[r²SCAN] MoFe₂B₄ (space group No. 71): largest site-resolved magnetic moment = 1.92 Bohr magnetons, magnetisation μ_0M = 0.00 T, unsigned degree of spin polarisation at E_F = 0.00 %, E(lowest non-FM order) − E(FM) = -86 meV per magnetic atom
[r2SCAN+U] Li₄CrCl₆F (space group No. 160): largest site-resolved magnetic moment = 2.74 Bohr magnetons, magnetisation μ_0M = 0.00 T, E(lowest non-FM order) − E(FM) = -1 meV per magnetic atom
[r2SCAN+rVV10] CaV₃O₅ (space group No. 63): largest site-resolved magnetic moment = 1.65 Bohr magnetons, magnetisation μ_0M = 0.00 T, E(lowest non-FM order) − E(FM) = -129 meV per magnetic atom
[r²SCAN] Ca₂LuRuO₆ (space group No. 14): largest site-resolved magnetic moment = 1.59 Bohr magnetons, magnetisation μ_0M = 0.00 T, E(lowest non-FM order) − E(FM) = -27 meV per magnetic atom
[r²SCAN] Sc₂Co₂Ni₁₅ (space group No. 166): largest site-resolved magnetic moment = 1.98 Bohr magnetons, magnetisation μ_0M = 0.58 T, unsigned degree of spin polarisation at E_F = 68 %, E(lowest non-FM order) − E(FM) = 23 meV per magnetic atom
[r²SCAN] BiTi₈O₇ (space group No. 65) (remark: the magnetic order is undecided): largest site-resolved magnetic moment = 0.29 Bohr magnetons, magnetisation μ_0M = 0.05 T, unsigned degree of spin polarisation at E_F = 26 %, E(lowest non-FM order) − E(FM) = 1 meV per magnetic atom
[r2SCAN+U] BaPr₂NiO₅ (space group No. 71) (remark: 4f moments left out): largest site-resolved magnetic moment = 1.62 Bohr magnetons, magnetisation μ_0M = 0.00 T, E(lowest non-FM order) − E(FM) = -51 meV per magnetic atom
[r²SCAN] Fe₄Co₈GaSi₃ (space group No. 166): largest site-resolved magnetic moment = 3.06 Bohr magnetons, magnetisation μ_0M = 1.51 T, unsigned degree of spin polarisation at E_F = 100 %, E(lowest non-FM order) − E(FM) = 90 meV per magnetic atom
[r2SCAN+U] MgMnF5 (space group P-1): largest site-resolved magnetic moment = 3.27 Bohr magnetons, magnetisation μ_0M = 0.00 T, E(lowest non-FM order) − E(FM) = -11 meV per magnetic atom
[r²SCAN] Co₂ZnGa (space group No. 139): largest site-resolved magnetic moment = 1.16 Bohr magnetons, magnetisation μ_0M = 0.00 T, unsigned degree of spin polarisation at E_F = 0.00 %, E(lowest non-FM order) − E(FM) = -31 meV per magnetic atom
[r²SCAN] LuMnSi (space group No. 62): largest site-resolved magnetic moment = 3.49 Bohr magnetons, magnetisation μ_0M = 0.00 T, unsigned degree of spin polarisation at E_F = 0.00 %, E(lowest non-FM order) − E(FM) = -123 meV per magnetic atom [experiment: ordered moment 2.18 μB (for Mn, at 2 K, by neutron diffraction)]
[r²SCAN] ferric vanadate (space group No. 63): largest site-resolved magnetic moment = 3.86 Bohr magnetons, magnetisation μ_0M = 0.00 T, E(lowest non-FM order) − E(FM) = -46 meV per magnetic atom [experiment: FeVO4 (P-1): ordered moment 4.51 μB (for Fe, the largest of three sites, along the ellipse's major axis, at 2 K, by neutron diffraction)]